Calculated properties

Compound, Space group, System, measured, Method, Result
Hf3Sr2O8, C2/m, -, -, r²SCAN, calculated smallest direct gap 5.073 eV
Cd3MgS4, P3m1, -, -, WC, calculated smallest direct gap 1.558 eV
InGaY3N5, Imm2, -, -, HSEsol+SOC, calculated smallest direct gap 1.619 eV
Fe2LiIO6, R3, with the lattice vectors of LiNi2IO6, -, HSE, calculated smallest direct gap 2.828 eV; largest spin moment on one atom 4.065 μB
Nb2TaTe6H3, Cm, -, -, r2SCAN+D3(BJ), calculated smallest direct gap 1.374 eV
InSc3Cd2O8, R-3m, -, -, r2SCAN+D3(BJ), calculated smallest direct gap 3.111 eV
CuC2NH2Br, P-1, -, -, DSH+SOC, calculated smallest direct gap 3.874 eV
NaLi5H4At2, C222, -, -, HSE, calculated smallest direct gap 4.025 eV
Cs3AsO4, P63, on the lattice of Tl3AsO4, -, DD-PBE0+SOC, calculated smallest direct gap 6.138 eV
PtZrSSe3, Pm, with the lattice vectors of TiPtSSe3, -, HSE12s, calculated smallest direct gap 0.871 eV
Zn2SeTe, P-4m2, under uniaxial strain of +0.5% in the [001] direction, "unstrained ZnSe0.5Te0.5 (alloy, F-43m): band gap 2.3 eV", HSE, calculated smallest direct gap 1.948 eV
Ca2PI, P-3m1, -, -, HSE03, calculated smallest direct gap 1.988 eV
ZnMgSe2, P-4m2, -, -, HSE03, calculated smallest direct gap 2.664 eV
ZnCu2SiSe2Te2, Fmm2, "+2% strain along [001], no Poisson relaxation", -, LDA+U, calculated smallest direct gap 0.200 eV
sphalerite (zinc sulfide), -, +0.5% (111) biaxial strain, "unstrained ZnS (sphalerite, F-43m): band gap 3.7 eV (0 K)", ωB97X, calculated smallest direct gap 7.960 eV
NaH, P63/mmc, -, -, MN15-L, calculated smallest direct gap 3.286 eV
bismuth oxyselenide, I4/mmm, 2.5 GPa, -, HSE, calculated smallest direct gap 2.344 eV
ilmenite-type LiNbO3, R-3, -, "LiNbO3 (R3c): smallest direct gap 3.8 eV (single crystal, optical absorption)", LAK, calculated smallest direct gap 4.248 eV
AlInLi2SeS3, P1, "biaxially strained by +1.6% in the (001) plane, cell otherwise fixed", -, GGA-PBEsol, calculated smallest direct gap 2.563 eV
Cd4BeSe5, I-4, with the lattice vectors of BeHg4Se5, -, HSE, calculated smallest direct gap 1.879 eV
GaAgMgTe3, Cm, -, -, DD-RSH-CAM, calculated smallest direct gap 1.283 eV
Zn2Mg2STe2Se, Pm, -, -, r2SCAN+SOC, calculated smallest direct gap 1.181 eV
Cd4BeS5, I-4, -, -, r²SCAN, calculated smallest direct gap 2.039 eV
SnAg2MgS4, P-42m, -, -, r2SCAN0, calculated smallest direct gap 2.626 eV
Hg2Cd3Se5, I-4m2, "+2% strain along [100], no Poisson relaxation", -, HSE12, "calculated smallest direct gap 0.919 eV; energy relative to the unstrained cell 2.840 meV/atom; uniaxial stress, positive in tension 1.556 GPa"
TaKN2, I-42d, -, "TaKN2 (Pbca): band gap 2.5 eV (powder, diffuse reflectance)", DD-r2SCANH, calculated smallest direct gap 4.175 eV
InGa5AlAs7, R3m, -, -, MS-B86bl, calculated smallest direct gap 0.438 eV
HgAg2SiSe4, I-42m, +2.25% shear deformation between [110] and [001], -, HSE, calculated smallest direct gap 0.996 eV; energy relative to the unstrained cell 0.860 meV/atom; shear stress 0.459 GPa
Sr2SeH2, P-3m1, -, -, PBE0-1/3, calculated smallest direct gap 4.915 eV
RbC, P-62m, -, -, HSE, calculated smallest direct gap 4.653 eV
InCsBr3, Imm2, -, -, r2SCANh, calculated smallest direct gap 3.697 eV
Bi4Sr4Rb3K, I4mm, +2.4% (001) biaxial strain, -, MN15, calculated smallest direct gap 2.009 eV